Simulation summary

With r2SCAN+SOC, we obtain for ZnAu3 [P4/mmm] a volume per atom of 16.4 Å3/atom. Experimentally, ZnAu3 (Cmce) has a volume of 16.26 Å³/atom (diffraction).
Calculations on GaAl3PAs3 [R3m] with r²SCAN yield an a of 3.976 angstrom, a c lattice constant of 38.97 angstrom, a crystal density of 3.795 g/cm³ and a mean nearest-neighbor separation of 2.421 angstrom.
With PBEsol, we obtain for In3CuSb2Te2 [P-4m2] (under uniaxial strain of -1% in the [100] direction) a volume per atom of 32.0 Å3/atom.
Calculations on GaBAs2 [R3m] with r²SCAN yield a volume per atom of 18.1 Å3/atom.
With LDA, we obtain for ZnCaO2 [Pnma] (remark: doubtful) a hole effective mass (harmonic mean over directions) of 1.299 m_0.
Calculations on 2H-MoTe2 [P6_3/mmc] (under uniaxial strain of -0.5% in the [1-100] direction) with r2SCAN+rVV10 yield an average transverse strain of 0.112 %.
With HSE06, we obtain for Mo4Ta [I4/mmm] a density of states within about 0.2 eV of the Fermi energy of 0.305 states/eV per atom.
Calculations on Co5MoTi4 [P4/mmm] with MS-B86bl yield a density of states within about 0.2 eV of the Fermi energy of 0.697 states/eV per atom, a spin polarization around the Fermi energy of 40.69 % and a highest spin moment of any atom of 1.223 μ_B.
Calculations on Sn4PbGeSi2 [Cm] with HSEsol yield a density of states within about 0.2 eV of the Fermi energy of 0.039 states/eV per atom.
With rigid-ion Morse (force field), we obtain for Li2O [Fm-3m] a volume per atom of 8.2 Å3/atom. Measurements on it find a volume of 8.18 Å³/atom (diffraction).
With SevenNet-l3i5 (machine-learned potential), we obtain for ZnRh2Sr [R-3m] a formation energy from the elements of -0.29 eV/atom.
With r²SCAN, we obtain for CdCu2GeSeTe3 [Cm] an a of 8.594 angstrom, a b-axis length of 8.612 angstrom, a c lattice constant of 7.246 angstrom, a crystal density of 5.905 g/cm³, a mean nearest-neighbor separation of 2.514 angstrom and a conventional unit cell angle β of 125.8 degrees.
With MACE-MPA-0 (machine-learned potential), we obtain for CaLiP [P6_3/mmc] a volume per atom of 19.3 Å3/atom.
Calculations on Hg2ZnRb3Cs3Te3 [Imm2] with PBEsol yield a volume per atom of 40.2 Å3/atom.
Calculations on Bi2CuBa2Li [P-6m2] with PET-MAD-S 1.6+D3(BJ) (machine-learned potential) yield a min. optical phonon freq. at Γ (imag. as negative) of 48.03 1/cm.
Calculations on Ir2VTaO8 [Immm] with N12 yield a calculated energy gap of 0.00 eV.